Computed values

Crystal & Symmetry & System & Theory & Remark & Result & measured \\
\hline
monoclinic ordered Cd$_{0.6}$Hg$_{0.2}$Zn$_{0.2}$Se & No. 8 & - & HSE06@PBE & - & computed maximum gap around the Fermi energy 1.093 eV; computed electronic gap between occupied and empty levels 1.093 eV & - \\
tetragonal ordered Li$_{0.8}$Na$_{0.2}$F & No. 139 & Cd$_{\mathrm{Li}}$ defect (site 1 of 2), site fraction 1/20 & PBE+D3(BJ) & - & computed maximum gap around the Fermi energy 4.981 eV; computed electronic gap between occupied and empty levels 0.304 eV & - \\
triclinic ordered In$_{0.875}$Ga$_{0.125}$As$_{0.125}$Sb$_{0.875}$ & No. 1 & Ga$_{\mathrm{In}}^{0}$ defect (site 3 of 7), 32-atom simulation cell & HSE06 & - & computed maximum gap around the Fermi energy 0.212 eV; computed electronic gap between occupied and empty levels 0.212 eV & - \\
hexagonal WSSe & No. 187 & V$_{\mathrm{S}}^{0}$ defect (site 2 of 2), 48-atom simulation cell & PBE+D3(BJ) & - & computed maximum gap around the Fermi energy 0.302 eV; computed electronic gap between occupied and empty levels 0.302 eV & WSSe (P3m1): optical gap 1.84 eV (film, 1 layer, photoluminescence band centre) \\
kyawthuite (BiSbO$_{4}$) & - & V$_{\mathrm{O}}^{0}$ defect (3-fold site), 36-atom simulation cell & HSE06@PBE & - & computed maximum gap around the Fermi energy 2.917 eV; computed electronic gap between occupied and empty levels 2.917 eV & - \\
Ta2O5 & Pbam & Zr substituting for Ta, 1 in 8 & HSEsol & - & computed maximum gap around the Fermi energy 3.670 eV; computed electronic gap between occupied and empty levels 0.191 eV; net spin magnetic moment per cell 0.999 μB; maximum atom-resolved spin moment 0.379 μB & undoped Ta2O5 (phase not stated): band gap 4.0 eV \\
tetragonal ordered Hf$_{0.5}$Zr$_{0.5}$O$_{2}$ & No. 115 & V$_{\mathrm{O}}^{0}$ defect (next to 2 Zr), 24-atom simulation cell & LDA & - & computed maximum gap around the Fermi energy 2.834 eV; computed electronic gap between occupied and empty levels 0.990 eV & - \\
orthorhombic AlSb & No. 36 & (10-10) biaxial strain, ε$_{∥}$ = -1% & PBE & - & computed maximum gap around the Fermi energy 0.849 eV; computed electronic gap between occupied and empty levels 0.849 eV & unstrained AlSb (phase not stated): band gap 1.6 eV (indirect, conduction minimum at X) \\
tetragonal ordered Si$_{0.125}$Ge$_{0.875}$ & No. 111 & Ge$_{\mathrm{Si}}^{0}$ defect, 32-atom simulation cell, -1.5% equibiaxial strain parallel to (001) & r2SCAN & - & computed maximum gap around the Fermi energy 0.321 eV; computed electronic gap between occupied and empty levels 0.321 eV & - \\
wurtzite AlN & P63mc & - & PBEsol & - & computed maximum gap around the Fermi energy 4.097 eV; computed electronic gap between occupied and empty levels 4.097 eV & band gap 6.2 eV (wurtzite, 298 K) \\
PbF2 & Immm & Ga substituting for Pb, under +1.6% of biaxial strain in the (110) plane, 1 in 8 & HSE06@PBE & - & computed maximum gap around the Fermi energy 2.579 eV; computed electronic gap between occupied and empty levels 1.709 eV; maximum atom-resolved spin moment 0.347 μB & undoped PbF2 (cubic, Fm-3m): band gap 5.0 eV \\
trigonal ordered In$_{0.75}$Ga$_{0.25}$Se$_{0.75}$S$_{0.25}$ & No. 156 & Se$_{\mathrm{S}}^{0}$ defect, 32-atom simulation cell & PBE+D3(BJ) & - & computed maximum gap around the Fermi energy 0.390 eV; computed electronic gap between occupied and empty levels 0.390 eV & - \\
tetragonal ordered Hf$_{0.75}$Zr$_{0.25}$O$_{2}$ & No. 121 & Zr$_{\mathrm{Hf}}^{0}$ defect (site 1 of 2), 24-atom simulation cell & HSE06@PBE & - & computed maximum gap around the Fermi energy 6.326 eV; computed electronic gap between occupied and empty levels 6.326 eV & - \\
hexagonal ordered WS$_{1.5}$Se$_{0.5}$ & No. 187 & Sb$_{\mathrm{S}}$ defect (site 3 of 3), site fraction 1/18 & r²SCAN+rVV10 & doubtful: the moment doesn't fit the electron count, so bands are partly filled on this k-mesh & computed maximum gap around the Fermi energy 0.675 eV; computed electronic gap between occupied and empty levels 0.000 eV & - \\
rhombohedral LuGa$_{2}$AlO$_{6}$ & No. 146 & - & HSEsol & - & computed maximum gap around the Fermi energy 5.249 eV; computed electronic gap between occupied and empty levels 5.249 eV & - \\
orthorhombic ordered W$_{0.25}$Mo$_{0.75}$S$_{2}$ & No. 25 & Mo$_{\mathrm{i}}^{0}$ defect, 24-atom simulation cell & optB88-vdW & - & computed maximum gap around the Fermi energy 0.205 eV; computed electronic gap between occupied and empty levels 0.000 eV & - \\